Simulation summary

Within PBEsol, tetragonal AgRbSe (space group P4/nmm) is found to have a V/N of 27.0 Å^3/atom.
Within PBEsol, 4H-Ag is found to have a V/N of 16.7 Å^3/atom. In experiments on it, the volume is 18.04 Å³/atom (diffraction).
hexagonal LiTe₂V (space group P6₃/mmc) (+2% (0001) biaxial strain, out-of-plane dimension fixed) was studied in HSE06, where its calculated E_gap equals 0.45 eV.
Within optPBE-vdW, rhombohedral GeSe₆SiZn₂ (space group R3) (uniaxial [0001] strain of +1.5%) (remark: without LO-TO splitting) is found to have an ω_max(Γ) of 331 cm-1.
Within HISS, orthorhombic Ba₅SSe₄ (space group Immm) is found to have a calculated direct band gap of 3.230 eV.
In2Te (space group R-3m) (at 2 GPa) was studied in r2SCAN, where its change in cell volume equals -6.276 %.
Ag2Au2Al (space group C2/m) was studied in PET-OMAD-S (machine-learned potential), where its V/N equals 16.4 Å^3/atom.
Within HSE06, tetragonal CuSbSn (space group P4/nmm) (remark: doubtful: it includes the strain energy of another functional's geometry) is found to have an E_form of 0.09 eV per atom.
Within PET-OMAD-S (machine-learned potential), monoclinic Se₂Sn₇Te₅ (space group C2/m) (shear strain of +4.5% between the [100] and [010] directions) (remark: without LO-TO splitting) is found to have an ω_max(Γ) of 132 cm-1.
V2GeSi3 (space group Amm2) was studied in r2SCAN+rVV10, where its V/N equals 13.0 Å^3/atom.
Within LDA, GaSF (space group R3m) (at 4 GPa) is found to have a calculated direct band gap of 3.270 eV.
rhombohedral Mg₄NiRh₃ (space group R3̄m) was studied in optB88-vdW, where its V/N equals 14.7 Å^3/atom.